DFT results

double perovskite TaCrSr2O6 (opposite spins on successive (111) layers) was studied in HSE, where its computed band gap equals 4.4 eV.

SrLaCuS3 (Cmcm) was studied in HSE, where its computed band gap equals 2.4 eV. In the lab, SrLaCuS3 (alloy, Pnma) shows a band gap of 1.86 eV (diffuse reflectance).

Hg2Mg2SeTe3 (R3m) was studied in r²SCAN, where its computed band gap equals 0.0 eV.

C8H24N6NiO4 (P-1) was studied in HSE06+SOC, where its computed band gap equals 3.7 eV.

AlIn3NAs3 (P3m1) (+2.4% biaxial strain parallel to (0001), zero out-of-plane strain) was studied in HSE, where its computed band gap equals 0.0 eV.

Within GGA-PBEsol, Co4WTi5 (P4/mmm) is found to have a computed band gap of 0.0 eV.

Within GGA-PBEsol, Hg2Sn2S3Te (Cm) is found to have a computed band gap of 0.0 eV.

HgCd3SeS3 (P1) was studied in HSE, where its computed band gap equals 1.3 eV.

Within r²SCAN, CdLi2SiTe4 (I-42m) (-0.75% uniaxial strain parallel to [001]) is found to have a computed band gap of 1.7 eV.

Within HSE06+D3, C9H10N2 (P21) is found to have a computed band gap of 5.1 eV.

Zr2CoNi3Ge3 (Amm2) was studied in HSE, where its computed band gap equals 0.0 eV.

FeIrNiGa (F-43m) was studied in HSE, where its computed band gap equals 0.0 eV.